DFT results

Task: estimate the DFT-PBEsol result for Ag₃GeF₇ in R3m (-1.5% [112̄0] uniaxial strain).
Answer: volume 12.9 Å³/atom

Q: What does MS1 give for NaCl3 in R-3m (+1% uniaxial strain along [1-100], other dimensions held)?
A: The mean electron mass is 0.77 m_e.

Q: What does SCAN give for V₂Pt₆B in Fm3̄m?
A: The net moment is 0.55 μB/atom.

Task: estimate the GW (G0W0 from PBEsol) result for neon in Im3̄m.
Answer: theoretical band gap 19.61 eV
As measured, Ne (Fm-3m) has a band gap of 21.48 eV.